When Li2Ag2SO [Immm] is calculated with revPBE+D3(BJ), the electron effective mass is 0.35 electron masses.
When a sheet of ordered W0.5Mo0.5Se2 is calculated with PET-OMAD-S (machine-learned potential), the formation energy is -0.53 eV per atom.
We ran PBEsol on KSnAs [P63mc] and found that its volume is 30.8 Å³ per atom. Measurements on it find a volume of 31.21 Å³/atom (diffraction).
When Ge2SiC [P3m1] is calculated with PBEsol, the density of states within about 0.4 eV of the Fermi level is 0.187 states/eV per atom.
When a sheet of Sn3PtSe8 [C2/m] (2-layer slab) is calculated with PBE0@PBE, the ionization energy is 6.70 eV.
When a Sc2TiSiO7(010) slab [Cm] (4.4 Å thick film) is calculated with PBE, the mean distance to the nearest neighbour is 1.782 Å, the distance between the film's outermost nuclei is 3.126 Å and the shortest distance between two atoms is 1.626 Å.
When a neutral lithium vacancy (VLi) (site 1 of 3) in Li5SbO5 [C2/m] (44-atom supercell, referenced to the pure elements) is calculated with PBEsol, the formation energy is 4.61 eV.
We ran HSE03 on Hf substituting for Ti in TiSiC2 [P63mc] (1 in 8) and found that its calculated widest gap near the Fermi level is 1.713 eV and its calculated gap between filled and empty levels is 1.713 eV.
When neutral carbon on the nitrogen site (CN) (site 1 of 2) in Ti4CN3 [Cmmm] (calculated in a cell of 32 atoms) is calculated with PBEsol, the density of states within about 0.4 eV of the Fermi level is 0.343 states/eV per atom.
When β-BiI is calculated with PBE+D3(BJ), the calculated widest gap near the Fermi level is 0.547 eV and the calculated gap between filled and empty levels is 0.547 eV. In the lab, it shows a band gap of 0.12 eV (at 316 K, by angle-resolved photoemission, on a single crystal).
We ran HSE06@PBE on a Na3HF2(100) slab [C2/m] (5.0 Å thick film) and found that its calculated band gap is 4.14 eV.
We ran PBE on a GaSe(11-20) slab [P6_3/mmc] (5.8 Å thick film) and found that its surface energy is 0.35 J/m².
We ran PBEsol on an ordered Na0.75Li0.25S(11-20) slab [P-6m2] (10.8 Å thick film) and found that its ionization energy is 4.20 eV.
When a SnGe5(11-20) slab [P3m1] (d_slab = 8.4 Å, hydrogen termination) is calculated with rev-vdW-DF2, the electron affinity is 3.98 eV.
We ran PBEsol on a hexagonal VSi2(0001) slab (10.6 Å thick film) and found that its surface energy is 2.39 J/m².
When neutral phosphorus on the antimony site (PSb) in ordered InP0.5Sb0.5 [P3m1] (calculated in a cell of 36 atoms) is calculated with PBEsol, the density of states within about 0.4 eV of the Fermi level is 0.062 states/eV per atom.